NaNb3Te4O16 (P21/m): theory against experiment

Volume: calculated: r2SCAN meta-GGA 14.23 Å³/atom | measured: 14.08 Å³/atom (diffraction)